First-principles data

formula; space group; system; functional; remark; result; experimental value
Co2NiCu2Al5; P4mm; Si substituting for Al (site 1 of 5), 20% Si; PBEsol; -; "density of states within about 0.4 eV of the Fermi level 0.411 states/eV per atom; spin polarisation near the Fermi level 3.96 %"; -
Ge3Si11; R3m; Si-site As (site 1 of 11), site fraction 1/33; PBEsol; -; "calculated widest gap near the Fermi level 0.289 eV; calculated gap between filled and empty levels 0.000 eV"; -
ordered Ge0.5Si0.5O2; Cmmm; neutral vacancy on the Ge sublattice, 24-atom supercell, elemental reference states; PBE; doubtful: it includes the strain energy of another functional's geometry; formation energy 10.14 eV; -
In2AlSb2As(11-20) slab; P3m1; 6.6 Å thick layer; HSE06; -; electron affinity 4.50 eV; -
ordered Ge0.1Si0.9; I-4m2; neutral Ge-on-Si antisite defect (site 4 of 5), 50-site supercell, μ_Ge at the Ge-rich limit; PBE; doubtful: it includes the strain energy of another functional's geometry; formation energy 0.12 eV; -
ordered Hf0.25Zr0.75O2; P-42m; neutral vacancy on the Zr sublattice (site 1 of 2), 24 atoms/cell; PBE; -; "calculated widest gap near the Fermi level 3.120 eV; calculated gap between filled and empty levels 0.130 eV"; -
Mo2WS6; Cm; -; PBE+D3(BJ); doubtful; static dielectric constant 12.7; -
HfZrN2; P4/mmm; -; PET-OMat-S (machine-learned potential); -; "elastic constant C44 102.0 GPa; Poisson's ratio (Hill average) 0.274; longitudinal speed of sound in a polycrystal 6.374 km/s; transverse speed of sound in a polycrystal 3.559 km/s; elastic Debye temperature 516.8 K"; -
Bi2Se; P-3m1; -; AM05; doubtful; density of states within about 0.4 eV of the Fermi level 0.572 states/eV per atom; -
CuZnO2; P3m1; O-site N (site 3 of 6), site fraction 1/18; r²SCAN+D3(BJ)-ATM; -; density of states within about 0.4 eV of the Fermi level 0.723 states/eV per atom; -
monoclinic ZrO2; P21/c; (001) surface, 10.4 Å film; PBE; -; electron affinity 3.39 eV; ZrO2 (phase not stated): electron affinity = 2.5 eV
SnSi3Ge4; Cm; -; r2SCAN; -; "lattice constant a 14.97 Å; lattice constant b 4.001 Å; lattice constant c 6.954 Å"; -
ordered Sn0.2Si0.8C; P3m1; Si-site B (site 3 of 4), site fraction 1/12; r2SCAN; doubtful: it includes the strain energy of another functional's geometry; substitution energy 2.73 eV; -
Si-XII; -; -; PBEsol; -; "lattice constant a 9.380 Å; lattice constant c 5.610 Å"; -
TiSi; Cmmm; (010) surface, 16.5 Å film; PW91; -; density of states within about 0.2 eV of the Fermi level 0.643 states/eV per atom; -
zinc-blende ZnS(110) slab; -; 7.6 Å thick layer; PBEsol+D3; -; electron affinity 3.60 eV; electron affinity = 3.8 eV ((110) face, photoemission ionisation energy minus band gap)
NbSe2; P6_3/mmc; isolated sheet, 2-layer; r2SCAN; -; density of states within about 0.2 eV of the Fermi level 0.871 states/eV per atom; -
Sc2Ta2GaAs; F222; neutral Sc-on-Ga antisite defect, 36-atom supercell, elemental reference states; PBE; -; formation energy 2.48 eV; -
SrCuP; P6_3/mmc; neutral vacancy on the P sublattice, 24 atoms/cell; r2SCAN; -; "mean outward shift of the defect site's first shell of neighbours 0.265 Å; largest shift of a host atom 0.265 Å"; -
WMoS2Te2; P3m1; neutral vacancy on the Mo sublattice (next to 6 S), 36 atoms/cell; PBEsol; -; calculated gap between filled and empty levels 0.000 eV; -
ordered GeS0.5Se0.5; Pmn2_1; -; rev-vdW-DF2; -; bulk modulus 30 GPa; -
MgFeClBr3; -; isolated sheet; r2SCAN; doubtful; calculated band gap 0.54 eV; -
YAlO3; Imma; neutral Y vacancy, 40-atom cell; r2SCAN; -; "calculated widest gap near the Fermi level 4.600 eV; calculated gap between filled and empty levels 0.050 eV"; -
TiHfCN; R3m; N-site O, with 25% oxygen; revTPSS; -; density of states within about 0.4 eV of the Fermi level 0.309 states/eV per atom; -